DFT results

HSE06+D3 run on ordered Bi2Se1.5Te1.5 [R3m] finished: calculated E_g = 0.65 eV
HSE12s+SOC run on Lu3O [P6_3/mcm] finished: electronic density of states near the Fermi level (within about 0.2 eV) = 0.762 states/eV per atom
r²SCAN run on HfZrPt2AlBi [I-4], +2% uniaxial deformation along [001] finished: lattice parameter a = 6.307 Å, lattice constant c = 12.91 Å, calculated density = 11.58 g/cc, mean nearest-neighbour (NN) spacing = 2.675 Å, shortest bond length from Bi to its first coordination sphere = 2.820 Å, longest center-to-vertex distance in the Bi coordination polyhedron = 3.296 Å
HSE06 run on YRh2B2C [I4/mmm], 10 GPa finished: calculated E_g = 0.00 eV
PET-MAD-S 1.6 (machine-learned potential) run on Pb2CdSnTe4 [I4/mmm] finished: formation enthalpy = -0.42 eV per atom
rVV10 run on VPt2SSe5 [P3m1], moments aligned ferromagnetically finished: formation enthalpy = -0.44 eV per atom
HSE06 run on B2 FeAl, +2% uniaxial deformation along [110] (remark: doubtful: the cells may be in different spin or electronic states, so their differences needn't come from the stated change) finished: electronic density of states near the Fermi level (within about 0.2 eV) = 0.316 states/eV per atom, spin polarisation in the vicinity of the Fermi level = -42.75 %, maximum local spin moment = 2.564 μ_B; vs measured: unstrained FeAl (Pm-3m): ordered moment = 0 μB (for Fe)
SevenNet-0 (machine-learned potential) run on rhombohedral LaNiO3, +2.4% uniaxial deformation along [1-100] finished: average volume per atom = 11.8 Å³ per atom; vs measured: unstrained LaNiO3 (R-3c): volume = 11.30 Å³/atom (diffraction)
r²SCAN run on Ta4V3 [P6/mmm] finished: average volume per atom = 16.2 Å³ per atom
PET-OMAD-S (machine-learned potential) run on Al3Sb2Se [Immm] finished: formation enthalpy = -0.17 eV per atom
r²SCAN run on BiInSb2Te6 [Imm2] finished: formation enthalpy = -0.09 eV per atom
r2SCAN+D3(BJ) run on MoP2 [Cmc21], -1.5% uniaxial strain along [100] finished: electronic density of states near the Fermi level (within about 0.2 eV) = 0.146 states/eV per atom, strain energy = 2.932 meV per atom, σ (uniaxial, tension positive) = -4.424 GPa
r²SCAN run on BaRu2SiP [I4mm], uniaxial [001] strain of -3%, laterally clamped finished: electronic density of states near the Fermi level (within about 0.2 eV) = 0.388 states/eV per atom, strain energy = 4.435 meV per atom, σ (uniaxial, tension positive) = -2.460 GPa
HSE06 run on YCoAlGa [Cmc2_1] finished: min. optical phonon freq. at Γ (imag. as negative) = 110.5 cm-1
PBEsol run on Li4CdN2 [C2/m] (remark: doubtful: it relaxed to a cell whose proportions differ from the given one's by over 8%) finished: B_0 = 67 GPa
MACE-MPA-0+D3(BJ) (machine-learned potential) run on Ca2BiTaO6 [C2/m] finished: min. optical phonon freq. at Γ (imag. as negative) = -56.61 cm-1
HSE06 run on ordered PbSe0.5Te0.5 [Pmn2_1] (remark: doubtful: it includes the strain energy of another functional's geometry) finished: formation enthalpy = -0.52 eV per atom
PBEsol run on CaRu2S5O [Cm] finished: electronic density of states near the Fermi level (within about 0.2 eV) = 0.369 states/eV per atom
r²SCAN run on Ni6CoSi7 [P4/mmm], -1.5% (100) biaxial strain (remark: doubtful) finished: strain energy = 0.754 meV per atom
HSE06 run on delafossite CuAlO2 [R-3m], +2% uniaxial deformation along [1-100] finished: calculated E_g = 3.46 eV
MACE-MPA-0 (machine-learned potential) run on Mg5CoNi2O8 [P4/mmm] (remark: not the ground state) finished: B_0 = 142 GPa
rVV10 run on C28H16N2 [C2/c], 6 GPa finished: lattice parameter a = 10.05 Å, lattice parameter b = 23.41 Å, lattice constant c = 6.488 Å, calculated density = 1.688 g/cc, mean nearest-neighbour (NN) spacing = 1.164 Å, shortest bond length from N to its first coordination sphere = 1.342 Å; vs measured: C28H16N2 (C2/c): a = 11.053, b = 23.965, c = 7.263 Å (190 K, on the paper's own axes)
OFR2 run on SiTe2 [Pa-3] finished: calculated E_g = 0.00 eV
WC run on HoGa2 [Fd-3m] finished: total magnetic moment per atom = 1.18 Bohr magnetons per atom